{"formula": "tetragonal Cu₂Al₂Si₃P₄Se₄", "sg": "P4̄, tetragonal", "xc": "HSEsol", "calculated direct band gap [eV]": 1.84, "density ρ [g/cm3]": 3.92, "signed distance to the hull of all other phases (positive above) [meV atom⁻¹]": 35}
{"formula": "Na2Ca4(O2)5", "sg": "P21/c", "xc": "r²SCAN", "bulk elastic modulus [GPa]": 80}
{"formula": "triclinic Ca₄Ni₁₁FeO₁₆", "sg": "P1̄, triclinic", "xc": "r2SCAN+U", "enthalpy of formation [eV per atom]": -1.72}
{"formula": "trigonal UZr₂C₃", "sg": "P3̄m1, trigonal", "xc": "r²SCAN", "magnetic moment [Bohr magnetons per atom]": 0.00}
{"formula": "rhombohedral KGa₉Sn₂O₁₆(0001) surface", "sg": "R3̄m, rhombohedral", "xc": "r²SCAN", "remark": "may be polar", "E_surf [J/m2]": 0.45}
{"formula": "triclinic Cd₂₇Be₆Ga₂S₃₅", "sg": "P1, triclinic", "xc": "HSEsol", "calculated band gap with SOC [eV]": 0.82, "density ρ [g/cm3]": 4.65, "signed distance to the hull of all other phases (positive above) [meV atom⁻¹]": 51}
{"formula": "triclinic Zn₄Be₃H₄Te₅", "sg": "P1, triclinic", "xc": "r2SCAN+rVV10", "signed distance to the hull of all other phases (positive above) [meV atom⁻¹]": 19}
{"formula": "monoclinic nickel(II) metavanadate(203̄) surface", "sg": "C2/m, monoclinic", "xc": "r2SCAN+U+rVV10", "E_surf [J/m2]": 0.89}
{"formula": "CuBe2P2N5", "sg": "C2221", "xc": "DD-r2SCANH with spin-orbit coupling", "minimum direct energy gap less the fundamental gap with the dielectric-dependent hybrid DD-r²SCANH [eV]": 0.12}
{"formula": "PdTe2", "sg": "P-3m1", "measured": "bulk modulus = 62.9 GPa (trigonal layered CdI2-type, powder, 300 K, high-pressure XRD)", "xc": "r2SCAN+rVV10", "bulk elastic modulus [GPa]": 63}
{"formula": "cubic Fe₃Ni₂₀B₆", "sg": "Fm3̄m, cubic", "xc": "r²SCAN", "highest magnetic moment on any atom [μB]": 3.38, "magnetisation μ_0M [T]": 0.61, "modulus of the electron spin polarization P(E_F) [%]": 16, "energy change from FM to the most stable non-FM ordering [meV per magnetic atom]": 17}
{"formula": "monoclinic Li₂Mg₃BeIn₂Te₈", "sg": "C2, monoclinic", "xc": "r2SCAN+rVV10", "shear modulus μ [GPa]": 14, "modulus of elasticity in tension [GPa]": 38}
{"formula": "tetragonal LaCdSb₂(111) surface", "sg": "P4/nmm, tetragonal", "xc": "r2SCAN+rVV10", "E_vac − E_F [eV]": 3.93}
{"formula": "tetragonal Zn₃Al₂P₄", "sg": "P4̄2c, tetragonal", "xc": "r²SCAN", "density ρ [g/cm3]": 3.63, "signed distance to the hull of all other phases (positive above) [meV atom⁻¹]": 105, "cohesive energy [eV per atom]": 3.18, "density of states at the Fermi energy [per eV per atom]": 0.01}
{"formula": "orthorhombic La₂Rh₂Au(010) surface", "sg": "Cmmm, orthorhombic", "xc": "RPA, on RPBE's structures", "CO adsorption energy (RPA) [eV]": -1.20}
{"formula": "tetragonal Mg₃₀ZnFeO₃₂", "sg": "P4/mmm, tetragonal", "xc": "r2SCAN+U", "density ρ [g/cm3]": 3.79, "signed distance to the hull of all other phases (positive above) [meV atom⁻¹]": 5}
{"formula": "Na2BiCu4O8", "sg": "Ibam", "xc": "r2SCANh", "density ρ [g/cm3]": 5.82, "signed distance to the hull of all other phases (positive above) [meV atom⁻¹]": 66}
{"formula": "rhombohedral Y₃N₂F₂", "sg": "R3̄m, rhombohedral", "xc": "r2SCAN+rVV10", "area-averaged γ of the equilibrium crystal shape (ECS) [J/m2]": 0.74, "Wulff area fraction of the main facet family [%]": 60, "equilibrium morphology flatness": 3.4, "elongation of the equilibrium crystal shape": 1, "equilibrium morphology sphericity": 0.69, "formation energy of a 5 nm nanoparticle [eV per atom]": -2.766}
{"formula": "trigonal diiron silicide", "sg": "P3̄m1, trigonal", "measured": "Fe2Si (phase not stated): density = 7 g/cm³", "xc": "r²SCAN", "density ρ [g/cm3]": 7.33, "signed distance to the hull of all other phases (positive above) [meV atom⁻¹]": 18, "cohesive energy [eV per atom]": 4.87, "density of states at the Fermi energy [per eV per atom]": 0.27}
{"formula": "monoclinic MgSc₂HfTe₆", "sg": "C2/m, monoclinic", "xc": "a fit to the RPA's screening (on r2SCAN's bands)", "inverse screening length [Å⁻¹]": 1.20}
{"formula": "Mg3TeSe2", "sg": "Imm2", "xc": "r2SCAN+rVV10", "cell volume per atom [Å3/atom]": 28.3}
{"formula": "Bi3SbS6", "sg": "Cm", "xc": "the RPA on parting layers (on PBEsol's orbitals, with r2SCAN+rVV10's spacing and relaxation)", "exfoliation energy in the random phase approximation [meV/Å^2]": 19.5}
{"formula": "B1 potassium fluoride", "case": "face: (1 1 1), rich: K", "xc": "r²SCAN", "surface formation energy of the most stable termination of the (111) facet at the upper limit of the potassium chemical potential [J/m2]": 0.49, "work function of the most stable (111) termination in the K-rich limit [eV]": 2.13}
{"formula": "triclinic Al₁₆O₂₃", "sg": "P1, triclinic", "xc": "r2SCAN+rVV10", "density ρ [g/cm3]": 3.82, "signed distance to the hull of all other phases (positive above) [meV atom⁻¹]": 88, "cohesive energy [eV per atom]": 6.44}